Simulation summary

compound, space group, system, functional, remark, result, experiment
vanadium monoboride(110) surface, Fm-3m, 9.1 Å thin film, GGA-PBE, -, ⟨dNN⟩ 2.105 Å; slab thickness between the outermost nuclei 7.701 Å; minimum interatomic distance 2.040 Å, -
WMoS2Te2, P-6m2, -, rSCAN, doubtful: it includes the strain energy of another functional's geometry, ΔHf -0.47 eV per atom, -
CoNi2Si6(001) surface, Immm, 11.4 Å thin film, GGA-PBE, -, surface energy σ 1.29 J m⁻², -
Mg2LaNi, Cmcm, "(001) surface, 12.4 Å film", GGA-PBEsol, -, ⟨dNN⟩ 2.735 Å; slab thickness between the outermost nuclei 11.32 Å; minimum interatomic distance 2.644 Å, -
zinc blende magnesium telluride, -, "iodine replacing tellurium, substitution level 1/16", GGA-PBE, -, lattice parameter along the a axis 6.555 Å; average distance from the dopant site to its 4 nearest neighbors 3.049 Å; ΔV/V (per-atom volumes) 2.195 %, -
Sn2Pt2S3Se5, -, sheet, GGA-PBEsol, doubtful, E_vac − E_CBM 4.56 eV, -
cesium hexafluorotitanate, P-3m1, -, GGA-PBEsol, -, εs 8.6, -
monoclinic ZrO2, P21/c, "(001) surface, 7.8 Å film", r2SCAN meta-GGA, -, E_vac − E_CBM 3.12 eV, ZrO2 (phase not stated): electron affinity = 2.5 eV
Sc2InN3, P-3m1, "cadmium replacing scandium (site 1 of 2), substitution level 1/12", GGA-PBEsol, doubtful: it includes the strain energy of another functional's geometry, substitutional energy 6.05 eV, -
WC-type molybdenum phosphide(11-20) surface, -, 9.7 Å thin film, GGA-PBEsol, -, calculated E_gap 0.00 eV, "bulk MoP (P-6m2): band gap = 0 eV (a metal, no gap)"
NaInTe2, I4/mcm, -, GGA-PBEsol, -, cell volume per atom 30.1 Å3/atom, volume = 31.53 Å³/atom (diffraction)
Cd3Hg2S4Se, R3m, -, Stillinger-Weber (force field), -, cell volume per atom 25.5 Å3/atom, -
HfZrTi4N6, Pm, -, GGA-PBEsol, -, mean separation ⟨d⟩ between zirconium and its 6 closest neighbors 2.209 Å; mean separation ⟨d⟩ between hafnium and its 6 closest neighbors 2.173 Å, -
Ag10P2S8ICl3, Cm, -, GGA-PBEsol, -, mean separation ⟨d⟩ between iodine and its 5 closest neighbors 2.908 Å; mean separation ⟨d⟩ between chlorine and its 5 closest neighbors 2.781 Å, -
GaB3N2P2, Cm, "Si substituting for P (3-fold site), 1 in 8", PBE+D3(BJ), -, lattice parameter along the a axis 11.39 Å; unit-cell edge length b 3.016 Å; unit-cell parameter c 5.355 Å; average distance from the dopant site to its 3 nearest neighbors 1.932 Å; ΔV/V (per-atom volumes) 0.284 %, -
gallium selenide, -, "neutral vacancy on the selenium sublattice in a sheet, supercell size: 64 atoms, chemical potential limit: Ga-rich", GGA-PBEsol, doubtful: it includes the strain energy of another functional's geometry, formation energy 1.79 eV, -
PtTl2, I4/mcm, -, GGA-PBE, -, average DOS within approximately ±0.4 eV of the Fermi level 0.435 states/eV per atom, -
CuAu2, C2/c, "(001) surface, 9.1 Å film", GGA-PBEsol, -, E_vac − EF 5.16 eV, -
ordered InP0.5As0.5(110) surface, I-42d, 4.2 Å thin film, PBE+D3(BJ), -, ionization potential 5.16 eV, -
D0a Cu3Al(100) surface, -, 6.3 Å thin film, r2SCAN meta-GGA, -, surface energy σ 1.50 J m⁻², -
body-centered cubic molybdenum(001) surface, -, 9.4 Å thin film, RPBE, doubtful: it includes the strain energy of another functional's geometry, surface energy σ 3.07 J m⁻², "Mo (Im-3m): mean surface energy = 1.96 J/m² (solid-vapor, at the melting point)"
ordered Sn0.25Ge0.75, P3m1, "neutral vacancy on the tin sublattice (next to 1 Ge and 3 Sn), supercell size: 36 atoms, chemical potential limit: Sn-rich", PET-OMat-S (machine-learned potential), -, formation energy 0.04 eV, -
TiVSi2, Cmmm, -, GGA-PBEsol, -, cell volume per atom 13.4 Å3/atom, -
ordered Hf0.4Zr0.6N, C2/m, "neutral hydrogen at an interstitial site, 30-site supercell", r2SCAN meta-GGA, -, average DOS within approximately ±0.4 eV of the Fermi level 0.296 states/eV per atom, -
CsMgF3, Pm-3m, -, PBEsol+U, -, calculated E_gap 6.88 eV, -
CdSiCTe(11-20) surface, R3m, 7.8 Å thin film, DFT-LDA, doubtful: it includes the strain energy of another functional's geometry, surface energy σ 0.57 J m⁻², -
ordered Ga0.5Al0.5As, P3m1, "neutral vacancy on the aluminum sublattice (site 1 of 2), +2.4% biaxial strain in the (0001) plane, 32-atom supercell", HSE06 hybrid DFT, doubtful, net magnetic moment of the simulation cell (spin only) 0.000 Bohr magnetons; largest single-site spin moment (m_max) 0.000 Bohr magnetons, -
Ag2CuSb, Pmn21, "(100) surface, 9.2 Å film", r2SCAN meta-GGA, doubtful: it includes the strain energy of another functional's geometry, surface energy σ 0.52 J m⁻², -
HfZr2Ti3N6, P1, "neutral vacancy on the zirconium sublattice (site 2 of 2), 36-atom host supercell, chemical potentials taken from the elemental phases", r2SCAN+SOC, doubtful: it includes the strain energy of another functional's geometry, formation energy 2.33 eV, -
Zn2SSe, R3m, "(11-20) surface, 5.8 Å film", RPBE, -, calculated minimum direct band gap 2.340 eV, -
SiGe3N4O2, P1, "neutral N vacancy (site 1 of 4), 30-atom cell", GGA-PBEsol, -, "avg. 1NN radial relaxation around the defect (+ outward, − inward) -0.101 Å; largest displacement of a host atom 0.229 Å", -
2H-SnS2, P-3m1, "sheet, 1 layer", DFT-LDA, doubtful: it includes the strain energy of another functional's geometry, ΔHf -0.46 eV per atom, -